Calculated properties

Calculations on SbSBr (antimony sulfobromide) [#26] with r2SCAN+D4 yield an average volume per atom of 27.7 Å³ per atom. In the lab, SbSBr (Pnma) shows a volume of 26.01 Å³/atom (diffraction).
Calculations on β-chromium oxide hydroxide [#31] with HSE06 yield a magnetic moment per atom of 0.00 μB/atom.
Calculations on Pb3(PO4)2 [C2] with PBE yield a magnetic moment per atom of 0.00 μB/atom.
With HSE06, we obtain for KAgF3 (potassium trifluoroargentate(II)) [#62] an average volume per atom of 16.6 Å³ per atom. Experimentally, it has a volume of 16.09 Å³/atom (293 K, diffraction).
Calculations on MgV3O4 [P4/mmm] with r2SCAN+U yield an average volume per atom of 9.9 Å³ per atom.
Calculations on K4CuO4 [I4/m] with r2SCAN yield a calculated density of 2.95 g cm⁻³ and a cohesive energy (E_coh) of 3.20 eV/atom.
With r2SCAN, we obtain for Co8P [I4/mmm] a calculated density of 8.65 g cm⁻³, a decomposition energy ΔE_d (compound minus competing phases) of 153 meV/atom, a cohesive energy (E_coh) of 4.58 eV/atom and a DOS at the Fermi level of 0.95 per eV per atom.
With r2SCAN+rVV10, we obtain for TlAgSe [#129] a ΔE_f of -0.30 eV/atom. When TlAgSe (Pnma) is measured, the formation enthalpy is -74.3 kJ/mol (298 K, EMF).
Calculations on TlFeOF2 [#74] with r2SCAN+U yield a ΔE_f of -1.98 eV/atom.
With HSE06, we obtain for double perovskite strontium gadolinium tantalate a calculated lowest direct bandgap of 5.29 eV.
Calculations on DyB2O4Cl [#2] with r2SCAN+rVV10 yield a shear modulus of 43 GPa and an E-modulus of 108 GPa.
Calculations on K4Ni3O6 [#12] with r2SCAN yield an average volume per atom of 16.2 Å³ per atom.
With r2SCAN, we obtain for CsTc3Sb5 [#191] a ΔE_f of -0.07 eV/atom.
With r2SCAN+rVV10, we obtain for TlAuSe [P63/mmc] a calculated energy band gap of 0.00 eV.
With r2SCAN, we obtain for UPt2GaSi [#129] a maximum local moment m_max of 2.52 Bohr magnetons, a saturation magnetization of 0.00 T, an absolute spin polarisation at the Fermi level of 0.0 % and an E(lowest non-FM order) − E(FM) of -94 meV per magnetic atom.
Calculations on MnZrNb2O8 [#3] with r2SCAN+U yield a calculated density of 5.34 g cm⁻³ and a decomposition energy ΔE_d (compound minus competing phases) of 15 meV/atom.